Calculated properties

According to r2SCAN meta-GGA, Pt substituting for Pd in MnCo4Pd [P2/m] (1 in 6) has a lattice constant a of 4.385 Å, a lattice constant b of 2.644 Å, a lattice constant c of 6.305 Å, a mean distance from the doped site to its 12 nearest neighbours of 2.619 Å and a change in volume per atom of 0.199 %.

According to r2SCAN meta-GGA, Ca₃ZnAl₃Sn₂ [P31m, trigonal] has a lattice constant a of 7.343 Å and a lattice constant c of 4.475 Å.

At the r2SCAN meta-GGA level, lead at the molybdenum position in TiWMo₂Co₁₂ [P-6m2, hexagonal] (on 1 of 6 sublattice sites) shows a lattice constant a of 5.065 Å, a lattice constant c of 8.141 Å, a mean distance from the doped site to its 12 nearest neighbours of 2.610 Å and a change in volume per atom of 1.303 %.

According to r2SCAN meta-GGA, hafnium at the tantalum position (site 1 of 2) in Ta₃Nb₈ [C2/m, monoclinic] (11.1% Hf substitution) has a lattice constant a of 13.59 Å, a lattice constant b of 4.720 Å, a lattice constant c of 7.165 Å, a mean distance from the doped site to its 8 nearest neighbours of 2.927 Å and a change in volume per atom of 0.576 %.

At the r2SCAN meta-GGA level, zinc at the iron position in Sr₃Fe₂GaO₉ [P-3m1, trigonal] (on 1 of 6 sublattice sites) shows a lattice constant a of 5.420 Å, a lattice constant c of 6.652 Å, a mean distance from the doped site to its 6 nearest neighbours of 2.033 Å and a change in volume per atom of 0.534 %.

At the r2SCAN meta-GGA level, lutetium at the scandium position (site 3 of 4) in Sc₅Ga₃ [C2/m, monoclinic] (on 1 of 20 sublattice sites) shows a lattice constant a of 8.062 Å, a lattice constant b of 13.99 Å, a lattice constant c of 5.963 Å, a mean distance from the doped site to its 15 nearest neighbours of 3.356 Å and a change in volume per atom of 0.564 %.

According to r2SCAN meta-GGA, Sn substituting for Ni in B20 NiSi [P213] (1 in 16) has a lattice constant a of 4.612 Å, a mean distance from the doped site to its 7 nearest neighbours of 2.727 Å and a change in volume per atom of 8.076 %.

At the r2SCAN meta-GGA level, Re substituting for Mn (site 1 of 2) in Mn4AuC2As [P-6m2] (1 in 16) shows a lattice constant a of 3.010 Å, a lattice constant c of 12.25 Å, a mean distance from the doped site to its 3 nearest neighbours of 2.035 Å and a change in volume per atom of 1.687 %.

Experiment gives CuI (P-3m1) a = 4.15 Å (nanostructure, high-resolution TEM and selected-area electron diffraction). According to r²SCAN+D3(BJ), CuI [P-3m1] has a lattice constant a of 4.097 Å and a lattice constant c of 7.199 Å.

At the r2SCAN meta-GGA level, NbGa [I41/amd] shows a lattice constant a of 3.654 Å, a lattice constant c of 19.80 Å, a density of 8.172 g/cm³, a mean distance to the nearest neighbour of 2.529 Å and a shortest distance between two atoms of 2.428 Å.

According to r2SCAN meta-GGA, nickel at the platinum position in LuPtAs [P6₃/mmc, hexagonal] (on 1 of 12 sublattice sites) has a lattice constant a of 4.213 Å, a lattice constant c of 14.94 Å, a mean distance from the doped site to its 3 nearest neighbours of 2.325 Å and a change in volume per atom of -0.905 %.

According to DFT (PBEsol), Nb substituting for U in K2UO4 [Cmmm] (25% Nb) has a lattice constant a of 7.922 Å, a lattice constant b of 10.60 Å, a lattice constant c of 3.416 Å, a mean distance from the doped site to its 6 nearest neighbours of 2.009 Å and a change in volume per atom of -2.281 %.

When TlMnCl3 (phase not stated) is measured, the density is 4.74 g/cm³ (297 K, immersion in n-dodecane). At the HSE06 hybrid DFT level, TlMnCl₃ [Pnma, orthorhombic] shows a lattice constant a of 9.149 Å, a lattice constant b of 3.865 Å, a lattice constant c of 14.90 Å, a density of 4.611 g/cm³, a mean distance to the nearest neighbour of 2.650 Å and a shortest distance between two atoms of 2.449 Å.

At the r2SCAN meta-GGA level, Pt substituting for Fe in ZrFeCo4 [F-43m] (1 in 4) shows a lattice constant a of 6.755 Å, a mean distance from the doped site to its 16 nearest neighbours of 2.831 Å and a change in volume per atom of 0.815 %.

According to HSE06 hybrid DFT, vanadium at the tin position in Ta₂SnO₆ [C2/c, monoclinic] (on 1 of 4 sublattice sites) has a lattice constant a of 17.29 Å, a lattice constant b of 4.861 Å, a lattice constant c of 5.567 Å, a mean distance from the doped site to its 4 nearest neighbours of 2.056 Å and a change in volume per atom of -0.070 %.

Measurements on Ti3GaO (Cmcm) find a = 3.095, b = 10.644, c = 8.321 Å (on the paper's own axes). At the r2SCAN meta-GGA level, Ti₃GaO [Cmcm, orthorhombic] shows a lattice constant a of 3.104 Å, a lattice constant b of 10.51 Å and a lattice constant c of 8.237 Å.

At the r2SCAN meta-GGA level, silicon at the tin position in delta-AuSn [P6₃/mmc, hexagonal] (4.17% Si substitution) shows a lattice constant a of 4.331 Å, a lattice constant c of 5.595 Å, a mean distance from the doped site to its 6 nearest neighbours of 2.642 Å and a change in volume per atom of -1.201 %.

Experimentally, Hf3Si2 (P4/mbm) has a = 6.988, c = 3.675 Å (X-ray diffraction). At the r2SCAN meta-GGA level, Hf₃Si₂ [P4/mbm, tetragonal] shows a lattice constant a of 6.991 Å and a lattice constant c of 3.659 Å.

At the r2SCAN meta-GGA level, bismuth at the aluminum position (11-fold site) in Cu₂Al₃ [P-3m1, trigonal] (on 1 of 18 sublattice sites) shows a lattice constant a of 4.136 Å, a lattice constant c of 5.108 Å, a mean distance from the doped site to its 11 nearest neighbours of 2.907 Å and a change in volume per atom of 4.052 %.

At the r2SCAN meta-GGA level, nickel at the magnesium position (11-fold site) in β′-Mg₉Si₅ (on 1 of 18 sublattice sites) shows a lattice constant a of 7.148 Å, a lattice constant c of 12.02 Å, a mean distance from the doped site to its 11 nearest neighbours of 2.989 Å and a change in volume per atom of -0.833 %.

According to DFT (PBEsol), NbCoNiAl [F-43m, cubic] has a lattice constant a of 5.907 Å.

At the r2SCAN meta-GGA level, arsenic at the carbon position (site 2 of 2) in AgC₂N₃ [Pnma, orthorhombic] (on 1 of 16 sublattice sites) shows a lattice constant a of 16.48 Å, a lattice constant b of 3.574 Å, a lattice constant c of 6.076 Å, a mean distance from the doped site to its 2 nearest neighbours of 1.767 Å and a change in volume per atom of 2.409 %.

At the r2SCAN meta-GGA level, Au₂AgIn₂Sn [P-4m2, tetragonal] shows a lattice constant a of 4.642 Å and a lattice constant c of 6.441 Å.

According to HSE06 hybrid DFT, Li substituting for Na (site 1 of 2) in Na4AgI5 [R-3m] (1 in 16) has a lattice constant a of 4.524 Å, a lattice constant c of 55.31 Å, a mean distance from the doped site to its 6 nearest neighbours of 3.114 Å and a change in volume per atom of -1.033 %.